| crystal | symmetry | system | theory | remark | result | experiment |
|---|---|---|---|---|---|---|
| BaSr3Mg2As4 | Cm, monoclinic | -0.75% [001] uniaxial strain | DFT (PBEsol) | doubtful | static dielectric constant 16.1 | - |
| B4P3N | Imm2, orthorhombic | +3% (010) biaxial strain, out-of-plane dimension fixed | r²SCAN+rVV10 | - | lowest ω_opt(Γ) (< 0 if imaginary) 100.2 cm^-1 | - |
| Cu2GaAlSe4 | I-4, tetragonal | - | PET-OMAD-S (machine-learned potential) | without LO-TO splitting | highest optical phonon frequency at Γ 340 cm^-1 | - |
| InScAl6N8 | P3m1, trigonal | - | DFT (r2SCAN) | - | ΔHf -1.38 eV atom⁻¹ | - |
| Sn2Nb2O7 | C2/m, monoclinic | - | DFT (PBEsol) | - | ΔHf -2.16 eV atom⁻¹ | - |
| GdCuO2 | P63/mmc | at 1.5 GPa | EV93 | - | largest atomic spin magnetic moment 6.734 μ_B | - |
| RbCdSbBr3Cl3 | P1 | -0.8% uniaxial strain along [100] | PET-OMat-S+D3(BJ) (machine-learned potential) | - | volume per atom 33.2 Å³ per atom | - |
| TlScF6 | R-3, rhombohedral | at a pressure of 15 GPa | DFT (LDA) | doubtful: it relaxed to a cell whose proportions differ from the given one's by over 8% | lowest ω_opt(Γ) (< 0 if imaginary) -46.92 cm^-1 | - |
| CaLa2Te3 | P-3m1 | - | hybrid DFT (HSE06) | without LO-TO splitting | highest optical phonon frequency at Γ 167 cm^-1 | - |
| Ba4SeTe3 | Cmmm, orthorhombic | - | DFT (PBEsol) | - | transverse elastic wave velocity in the polycrystal 1.900 km s⁻¹; Debye temperature from elastic constants 183.8 K | - |
| Fe8CoNi3 | C2/m, monoclinic | - | DFT (PBEsol) | - | N(E) within ~0.4 eV of EF 1.112 states/eV per atom; spin polarisation near the Fermi level -56.97 %; frequency of the highest optical mode at Γ in the computed cell 303.8 cm^-1; largest atomic spin magnetic moment 2.619 μ_B | - |
| fct FePt | - | +2% [100] uniaxial strain | HSE12s | - | N(E) within ~0.2 eV of EF 0.324 states/eV per atom; spin polarisation near the Fermi level -44.89 %; largest atomic spin magnetic moment 3.629 μ_B; energy relative to the unstrained structure 2.928 meV per atom; stress along the uniaxial loading direction (positive for tension) 2.798 GPa | FePt (P4/mmm): ordered moment 2.8 μB (for Fe, by neutron diffraction, on a bulk sample) |